Simulation summary

Compound	Symmetry	Case	experiment	Method	Result
Ca(BF4)2	I41/acd	-	-	r²SCAN+U, scaled to measurement	energy of Mn²⁺'s emission from r2SCAN+U 2.49 eV
MoIr2	Cmcm	-	-	r2SCAN meta-GGA	shear modulus 201 GPa; Young's modulus 506 GPa
NaCa3CoO6	R-3c	-	-	r2SCAN meta-GGA	largest atomic moment 1.42 μB; magnetisation 0.18 T; lead of parallel spins over the best other order 2 meV per magnetic atom
KSc6Zr2N9(0001) surface	P6_3/mmc	-	-	r2SCAN meta-GGA	surface energy 0.84 J/m2
MgMoN2(0001) surface	P6_3/mmc	-	-	r2SCAN meta-GGA	ionization energy 3.60 eV
Sc2Co3Al	P63/mmc	-	-	r2SCAN meta-GGA	net magnetic moment 0.61 μB/atom
In	Fddd	-	In (I4/mmm): volume = 26.02 Å³/atom (diffraction)	r²SCAN+rVV10	volume 25.7 Å³/atom
Cs2CuGaAs2	P42/m	-	-	HSE06 hybrid DFT	theoretical band gap 1.59 eV
TlHf2GeTe2	P6_3/mmc	-	-	r²SCAN+rVV10	bulk modulus 59 GPa
Bi12ZnO20	I23	-	-	r²SCAN+rVV10	volume 15.2 Å³/atom
FeCo47Si23B	Pm	-	-	r2SCAN meta-GGA	volume 10.4 Å³/atom
KSr7Cu4(AsO4)7(SO4)	Pm	-	-	r²SCAN+U	bulk modulus 58 GPa
Hf2Nb3Al2Si2	Pnma	-	-	r2SCAN meta-GGA	formation energy -0.63 eV/atom
Na2AgSbO4	P2/c	ion: O, by: vacancy, directions: 1	-	PBEsol (on a learned potential's structures, which DFT didn't relax again where its forces were small, with any size correction from that potential's own relaxations)	migration barrier for O by vacancies along the easiest path 0.75 eV
ordered Sn0.1Ge0.9(010) surface	P2/c	-	-	r²SCAN+rVV10	surface energy 1.21 J/m2
stannite Cu2CdSiTe4	I-42m	-	-	HSE06 hybrid DFT	theoretical least direct gap 1.32 eV
CuAlSi2N4(010) surface	Pc	-	-	r2SCAN meta-GGA	ionization energy 4.58 eV
La2Th2TiN5	Immm	-	-	DFT (PBEsol)	density 8.89 g/cm³; energy above competing phases 88 meV/atom; states at Fermi level 0.21 per eV per atom
CaMgAl2Si2N6	Pc	-	-	TASK	theoretical excess of the least direct gap over the band gap in TASK 0.03 eV
Ba2PdC4	I4/mmm	-	-	r2SCAN meta-GGA	density 4.54 g/cm³; energy above competing phases 91 meV/atom; cohesive energy 5.70 eV/atom
inverse Heusler Fe2CoGa	-	-	Fe2CoGa (Fm-3m): volume = 11.99 Å³/atom (diffraction)	r2SCAN meta-GGA	volume 11.8 Å³/atom
HgSn9Se18	R3m	-	-	r²SCAN+rVV10	formation energy -0.38 eV/atom
ordered In0.5Ga0.5F3	R-3	-	-	DD-r²SCANH with spin-orbit coupling	theoretical band gap 10.50 eV
Zn2AsBr	I-42d	-	-	r²SCAN+rVV10	volume 24.4 Å³/atom